{"formula": "Ta2PdN3Br3", "sg": "Cm", "case": "nanosheet, 1 monolayer", "xc": "LDA", "theoretical smallest direct gap [eV]": 0.904}
{"formula": "ordered InSe0.5S0.5", "sg": "R3m", "case": "nanosheet, 2-layer", "xc": "HSE06@PBE", "remark": "doubtful", "ionization energy [eV]": 6.10}
{"formula": "PdSeO3", "sg": "P21/m", "xc": "rev-vdW-DF2", "volume [Å³ per atom]": 15.1, "observed": "volume 15.14 Å³/atom (193 K, diffraction)"}
{"formula": "(0 0 1) AlNb4Te8 surface", "sg": "F-43m", "case": "16.9-Å-thick slab", "xc": "revPBE", "work function [eV]": 4.68}
{"formula": "NbSiC2", "sg": "P63mc", "xc": "LDA", "density of states within about 0.4 eV of the Fermi level [states/eV per atom]": 0.387}
{"formula": "(0 1 0) GaAl2P2As surface", "sg": "Imm2", "case": "17.6-Å-thick slab", "xc": "PBEsol", "surface energy [J/m²]": 1.02}
{"formula": "3R-WS2", "case": "nanosheet, 5-layer", "xc": "PBE+D3(BJ)", "remark": "doubtful", "ionization energy [eV]": 5.15, "observed": "WS2 (R3m): ionisation energy 5.74 eV (film, 1 layer)"}
{"formula": "PbHgSe2", "sg": "R3m", "case": "sheet, 1 layer", "xc": "r2SCAN+D3(BJ)", "cleavage energy [J/m²]": 0.29}
{"formula": "(11-20) InAgTe2 surface", "sg": "R3m", "case": "4.7-Å-thick slab", "xc": "PBE", "electron affinity [eV]": 3.90}
{"formula": "Sn3S5Se", "sg": "Cm", "case": "nanosheet, 1 monolayer", "xc": "PBE+D3(BJ)", "remark": "doubtful", "ionization energy [eV]": 6.25}
{"formula": "Mg2GeO4", "sg": "Imma", "case": "neutral Mg vacancy (site 1 of 3), 28-atom cell, from the pure elements", "xc": "PBEsol", "formation energy [eV]": 9.02}
{"formula": "LiAuSn", "sg": "P63/mmc", "case": "Cd substituting for Au, 16.7% Cd", "xc": "PBE", "lattice constant a [Å]": 4.777, "lattice constant c [Å]": 6.197, "mean distance from the doped site to its 11 nearest neighbours [Å]": 3.109, "change in volume per atom [%]": 2.290}
{"formula": "(1 1 0) chalcopyrite SnBeAs2 surface", "case": "15.8-Å-thick slab", "xc": "r2SCAN", "ionization energy [eV]": 5.12}
{"formula": "SnSi2O6", "sg": "C2", "xc": "r2SCANh", "theoretical widest gap near the Fermi level [eV]": 4.940, "theoretical gap between filled and empty levels [eV]": 4.940}
{"formula": "TaWMo", "sg": "Fmm2", "case": "(100) surface, 4.8 Å film", "xc": "PBEsol", "surface energy [J/m²]": 3.77}
{"formula": "HfS2", "case": "Br-for-S substitution (Br_S) in a sheet, 1 in every 24 substituted", "xc": "PBEsol", "remark": "doubtful", "substitution energy [eV]": 0.03}